First-principles data

With r2SCAN meta-GGA, we obtain for AlGaMg (I4mm) a mass per unit volume of 3.707 g/cm3, a mean nearest-neighbour (NN) spacing of 2.846 Å, a cell parameter a of 3.010 Å, a lattice parameter c of 11.97 Å and a ⟨dNN⟩ (Ga site, 12-fold coordination) of 2.919 Å. When unstrained NiHg (P4/mmm) is measured, the volume is 13.99 Å³/atom (diffraction). With DFT (PBEsol), we obtain for NiHg (Pm-3m) (-1.5% equibiaxial strain in (001)) a mean atomic volume of 14.7 Å³/atom.